Calculated properties

[vdW-DF2] ordered ZnS₀.₅Te₀.₅ in P3m1, no. 156: theoretical band gap = 0.00 eV [measured: ZnS0.5Te0.5 (alloy): band gap 2.36 eV]
[DFT-HSE06] vanadium niobium oxide (V₃NbO₁₀) in Amm2, no. 38: theoretical band gap = 2.91 eV
[PBE0@PBE] M'-type yttrium orthotantalate (010), film thickness 16.6 Å: theoretical band gap = 6.73 eV [measured: YTaO4 (P2/c): optical gap 5.1 eV (at an unstated temperature, from absorption and luminescence, on a powder)]
[DFT-HSE06] MgO in Fm-3m, (001) surface, 8.4 Å film: theoretical band gap = 4.95 eV [measured: bulk MgO (rock-salt, Fm-3m): band gap 7.8 eV (approximate)]
[HSE06+D3(BJ)] ordered Cd₀.₅Hg₀.₅GaAlTe₄ in C2, no. 5: theoretical band gap = 1.95 eV
[DFT-PBEsol] zirconium titanium nitride (Zr₂TiN₃) in Immm, no. 71, (001) slab, film thickness 18.9 Å: theoretical band gap = 0.00 eV
[DFT (LDA)] NiAs-type vanadium monophosphide (10-10) in P6₃/mmc, no. 194, film thickness 10.7 Å: theoretical band gap = 0.00 eV
[HSE06@PBE] ordered In₀.₂₅Ga₀.₂₅Al₀.₅P (010) in Cm, no. 8, film thickness 3.9 Å: theoretical band gap = 2.75 eV
[LAK] lithium scandium bismuth sulfide (Li₂ScBiS₄) in C2/m, no. 12: theoretical band gap = 2.02 eV
[HSE06@PBE] YAlO3 in R-3c: theoretical band gap = 7.03 eV
[HSE06@PBE] cadmium magnesium zinc oxide (Cd₃MgZn₂O₆) in P31m, no. 157, (10-10) slab, film thickness 15.2 Å: theoretical band gap = 2.09 eV
[LAK] ordered Na₀.₅Li₀.₅Ta₀.₅Nb₀.₅O₃ in R3, no. 146: theoretical band gap = 3.78 eV
[PBE+D3] ordered In₀.₂Ga₀.₄Al₀.₄Sb (100) in Imm2, no. 44, film thickness 6.7 Å: theoretical band gap = 0.19 eV
[DFT (LDA)] skippenite (Bi₂Se₂Te), two-dimensional crystal, 2 monolayers: theoretical band gap = 0.62 eV [measured: bulk Bi2Se2Te (alloy, R-3m): band gap 0.25 eV (ARPES at 10-80 K)]
[HSEsol] ordered Sc₀.₅In₀.₅N (11-20) in P3m1, no. 156, film thickness 5.3 Å: theoretical band gap = 1.88 eV
[DFT-HSE06] ordered In₀.₂₅Al₀.₇₅As₀.₅Sb₀.₅ in Pmm2, no. 25: theoretical band gap = 1.08 eV